Simulation summary

| compound | symmetry | case | method | result | experiment |
|---|---|---|---|---|---|
| L12 Ni₃Pd | - | - | r2SCAN | net moment 0.68 μB/atom | Ni0.75Pd0.25 (alloy, Fm-3m): saturation moment per atom = 0.59 μB |
| trigonal sodium aluminum zirconium nitride (NaAlZr₆N₈) | P3m1, #156 | - | PBEsol | energy of formation -1.66 eV/atom | - |
| monoclinic In4 Se3 Te7 | Pm, #6 | - | an optimally tuned hybrid (PBE-based) | tuned share of exact exchange at short range 25.7 %; spread of the Wannier function that it's tuned on 3.17 Å² | - |
| monoclinic Al1 B2 Co1 O6 | P2/c, #13 | - | r2SCAN | shear modulus 157 GPa; Young's modulus 385 GPa | - |
| rhombohedral lanthanum iron fluoride (LaFeF₆) | R-3, #148 | - | HSE06, on the structure from r²SCAN+U, of the electrons alone, at long wavelengths | refractive index 1.659; birefringence 0.053 | - |
| Sc17CO6N10 | C2/m | - | r2SCAN | width of the clear window above the lowest plasmon 0.05 eV; width of the hyperbolic range of photon energy 0.00 eV; chroma C* 21; lightness L* 36; redness a* 17; yellowness b* -14 | - |
| orthorhombic yttrium cobalt carbide (YCoC) | Pmmm, #47 | (012) slab | r2SCAN | surface energy 1.66 J/m2 | - |
| trigonal Hf2 N2 Te1 | P-3m1, #164 | (0001) slab | r2SCAN | surface energy 0.63 J/m2 | - |
| MnV5O12 | Pm | - | r²SCAN+U | bulk modulus 242 GPa | - |
| orthorhombic I1 P1 Zn2 | Pna2₁, #33 | temperature: 300 | Boltzmann equation in PET-MAD, on a structure that the potential relaxed and DFT didn't | share of the lattice thermal conductivity that is tunnelling between modes at 300 K by the Boltzmann equation in a learned potential 24.53 %; share of the heat-carrying phonons' scattering that is by four-phonon collisions at 300 K by the Boltzmann equation in a learned potential 19.7 %; free path beyond which half of the heat is carried at 300 K by the Boltzmann equation in a learned potential 9.2 nm; lattice thermal conductivity along a at 300 K by the Boltzmann equation in a learned potential 0.82 W/(m K); lattice thermal conductivity along b at 300 K by the Boltzmann equation in a learned potential 0.84 W/(m K); lattice thermal conductivity along c at 300 K by the Boltzmann equation in a learned potential 0.96 W/(m K) | - |
| trigonal Bi2 Ge4 Se7 | P-3, #147 | - | r²SCAN+D4 | density 6.09 g/cm³; energy above competing phases 11 meV/atom; states at Fermi level 0.04 per eV per atom | - |
| rhombohedral Ba6 O21 Ta1 Tl1 Zr6 | R-3, #148 | - | HSE06 | calculated band gap 4.06 eV | - |
| tetragonal bismuth scandium oxide (BiSc₄O₅) | I-4m2, #119 | (101) slab | r2SCAN | surface energy 0.64 J/m2 | - |
| orthorhombic copper iron sulfide (CuFe₂S₃) | Cmc2₁, #36 | - | r2SCAN | largest atomic moment 3.28 μB; magnetisation 0.00 T; lead of parallel spins over the best other order -267 meV per magnetic atom | CuFe2S3 (orthorhombic cubanite, Pnma): ordered moment = 3.2 μB (single crystal, for Fe, neutron diffraction) |
| trigonal lead hafnium tin oxide (Pb₃HfSn₂O₉) | P-3, #147 | - | r²SCAN+rVV10 | energy of formation -2.01 eV/atom | - |
| VW2Si6 | I4/mmm | (103) surface | r2SCAN | surface energy 2.35 J/m2 | - |
| monoclinic As4 Ga3 Ge5 K1 La2 O2 | P2/m, #10 | - | HSE06 | calculated band gap 0.60 eV | - |
| monoclinic Ge1 O4 Sn1 | P2/c, #13 | - | r2SCAN | net moment 0.00 μB/atom | - |
| cubic radium indium oxide (RaInO₃) | Pm-3m, #221 | - | r²SCAN, Reuss's bound at 300 K | Reuss bulk modulus at 300 K by r2SCAN 106.0 GPa | - |
| orthorhombic scandium titanium oxide (Sc₆Ti₂O₁₃) | Amm2, #38 | - | r²SCAN, of the electrons alone, at long wavelengths | birefringence 0.025; refractive index 2.061 | - |
| hexagonal Zr-Rh-In compound ZrRhIn | P-62m, #189 | - | r2SCAN | volume 18.8 Å³/atom | - |
| Pb4MgS5 | I4/m | - | r2SCAN | electronic permittivity 10.86; lowest optical vibration at Γ -113 cm⁻¹; highest vibration at Γ, with the longitudinal shift 289 cm⁻¹ | - |
| Be2SiO4 | I-4 | - | HSE06 | calculated band gap 8.07 eV | Be2SiO4 (R-3): band gap = 8.5 eV (single crystal, 300 K, estimate from VUV reflection and luminescence excitation spectra) |
| rhombohedral Ca6 N2 Te3 | R-3c, #167 | - | r²SCAN+rVV10 | lattice thermal conductivity along a at 300 K by the Boltzmann equation in r2SCAN 2.21 W/(m K); lattice thermal conductivity along b at 300 K by the Boltzmann equation in r2SCAN 2.21 W/(m K); lattice thermal conductivity along c at 300 K by the Boltzmann equation in r2SCAN 3.38 W/(m K); free path beyond which half of the heat is carried at 300 K by the Boltzmann equation in r2SCAN 34.2 nm; mean lattice thermal conductivity with one isotope of each element at 300 K by the Boltzmann equation in r2SCAN 2.63 W/(m K); share of the heat-carrying phonons' scattering that is by four-phonon collisions at 300 K by the Boltzmann equation in r2SCAN 5.5 % | - |